Calculated properties

| compound | symmetry | system | theory | remark | calculated energy gap [eV] | lab value |
|---|---|---|---|---|---|---|
| orthorhombic ordered ZnIn0.5Al1.5 | Fmm2, no. 42 | - | LDA | - | 0.00 | - |
| cubic NaBaZrBiO6 | F-43m, no. 216 | (001) in-plane biaxial strain of -1.2% | HSE06@PBE | - | 3.04 | - |
| tetragonal VTa2MoSi8 | P4/mmm, no. 123 | - | PBE | - | 0.00 | - |
| rhombohedral FeIr3Sn4 | R3, no. 146 | - | BLYP | not the ground state | 0.00 | - |
| rhombohedral In3Ga2P2As3 | R3m, no. 160 | P = 1 GPa | PBE0 | - | 1.37 | - |
| cubic HfSiO4 | F-43m, no. 216 | (001) in-plane biaxial strain of -0.75% | GW (G₀W₀@PBE) | - | 6.93 | unstrained HfSiO4 (amorphous): band gap 6.0 eV |
| hexagonal B2NP | P-6m2, no. 187 | - | HSEsol | - | 0.76 | - |
| rhombohedral NaYAsBr | R3m, no. 160 | - | PBEsol0 | - | 3.33 | - |
| monoclinic YScSi2O7 | C2, no. 5 | uniaxial [100] strain of +2%, laterally clamped | HSE06 | - | 6.61 | - |
| 2H-SnS2 | - | - | HSE06 | - | 1.93 | band gap 2.22 eV (CdI2 type, single crystal, 300 K, indirect, allowed transitions, optical absorption) |
| Pd5NiGeSi2 | Amm2 | - | r2SCAN | - | 0.00 | - |
| cubic ordered Hf0.25Zr0.75O2 | Pm-3m, no. 221 | - | HSE03 | - | 4.77 | - |
| 1T-PtSe2 | P-3m1 | -3% uniaxial strain along [1-100], other dimensions held | LDA (VWN) | - | 0.00 | PtSe2 (1T, P-3m1): band gap 0.62 eV (film, bilayer, scanning tunneling spectroscopy) |
| tetragonal CsBr2Cl | P4/mmm, no. 123 | - | GW (G₀W₀@PBE) | doubtful: the step to a band edge, which was taken from another method's bands, may not hold here | 3.64 | - |
| monoclinic GeSi2O6 | C2, no. 5 | - | RPBE | - | 4.78 | - |
| hexagonal CaCdGeP2 | P63mc, no. 186 | +1% [11-20] uniaxial strain | PBEsol | - | 0.00 | - |
| monoclinic InAu7O4 | C2/m, no. 12 | - | PBE | - | 0.47 | - |
| orthorhombic InAlPAs | Pmm2, no. 25 | - | GW (G₀W₀@PBE) | - | 1.72 | - |
| cubic Ba4HfZr3O12 | Im-3m, no. 229 | (001) in-plane biaxial strain of +2% | HSE06@PBE | - | 4.98 | - |
| monoclinic Mg6ZnO7 | C2/m, no. 12 | - | r2SCAN+D3(BJ) | - | 4.52 | - |
| HfZrO4 | P-4m2 | - | GW (G₀W₀@PBE) | - | 5.90 | - |
| AlBNP | P3m1 | - | GW (G₀W₀@PBE) | - | 2.23 | - |
| monoclinic YNbO4 | P21, no. 4 | - | PBEsol | - | 2.60 | YNbO4 (monoclinic fergusonite, C2/c): band gap 4.56 eV (powder, 300 K, diffuse reflectance) |
| orthorhombic SrInGe | Pnma, no. 62 | - | PBE+D3(BJ) | - | 0.00 | - |